Computed values

compound  symmetry  system  theory  atomic volume [Å³/atom]  experiment
HfWO₄  No. 113  -  GGA-PBEsol  11.8  -
MgLa2MoO6  R-3  -  PET-OMat-S (machine-learned potential)  13.0  -
Hf₄Si₂CO  No. 164  -  HSE  15.0  -
ZrRuSb  No. 157  -  PET-OMat-S (machine-learned potential)  19.4  -
Fe₂InSi  No. 123  -  GGA-PBEsol  12.6  -
Ni₃Ag  No. 25  -  GGA-PBEsol  12.0  -
HfTe2  P63mc  -  rev-vdW-DF2  30.4  -
C₁₀H₆Cl₂N₂O₄  No. 2  ε_biax = +2% in the (001) plane  rVV10  11.8  unstrained C10H6Cl2N2O4 (P-1): volume 12.06 Å³/atom (200 K, diffraction)
LiCoSe₂  No. 166  -  WC  16.6  -
BeCu₃S₄  No. 215  -  HSE03+SOC  16.7  -
carbon diselenide  No. 167  -  rev-vdW-DF2  28.9  -
CdGaPSe  No. 160  -  r²SCAN  24.0  -